Within r2SCAN, fcc Al is found to have a volume of 16 Å³/atom. Experiment gives it a volume of 16.41 Å³/atom (diffraction).
Mg2SSe (R3m, No. 160) was studied in PBE+D3(BJ), where its K0 equals 51 GPa.
FeO6Sr2V (P4/mmm, No. 123) was studied in PBEsol, where its volume equals 11 Å³/atom.
HfSnS4 (I212121) was studied in PET-OMAD-S (machine-learned potential), where its maximum zone-centre vibrational frequency of the computational cell equals 404.1 1/cm and its total energy with respect to the I-4m2-ordered phase equals -15.77 meV/atom.
Within PBEsol, α-SnTe is found to have a volume of 31 Å³/atom. In the lab, SnTe (Fm-3m) shows a volume of 31.11 Å³/atom (diffraction).
MgO6Si2Zn (R3, No. 146) was studied in PET-OMAD-S (machine-learned potential), where its minimum optical phonon frequency ω_min at the Γ point (imaginary modes negative) equals 150.9 1/cm.
Within PBE, C2Ge5Sn3 (Imm2, No. 44) (-3% biaxial strain in the (001) plane) is found to have a d_max from Ge to its first coordination shell of 2.621 Å and an out-of-plane strain normal to (001) of 3.000 %.
AuPt (R-3m, No. 166) was studied in PBEsol, where its lattice parameter a equals 2.817 Å, its c-axis lattice parameter equals 14.05 Å, its volumetric mass density equals 20.22 g cm⁻³, its average nearest-neighbor distance ⟨dNN⟩ equals 2.817 Å, its shortest Au nearest-neighbour distance equals 2.817 Å and its d_max from Au to its first coordination shell equals 2.851 Å.
O4ScTa (P-4m2, No. 115) was studied in r2SCAN, where its lattice parameter a equals 3.489 Å, its c-axis lattice parameter equals 5.183 Å, its volumetric mass density equals 7.632 g cm⁻³ and its average nearest-neighbor distance ⟨dNN⟩ equals 2.010 Å.
Within SevenNet-l3i5 (machine-learned potential), As2CrMn (P-3m1, No. 164) is found to have a GH of 50.07 GPa, a modulus of elasticity (Hill average) of 128.8 GPa, an elastic constant C11 of 167.4 GPa, an elastic constant C12 of 94.86 GPa, an elastic constant C13 of 58.52 GPa and an elastic constant C33 of 153.6 GPa.
Within r2SCAN, Ga2In2AsSb3 (Pm) is found to have a volume of 30 Å³/atom.
Within PBE, Li2VNbO6 (R-3) (remark: doubtful) is found to have an electron effective mass m* of 0.57 m0.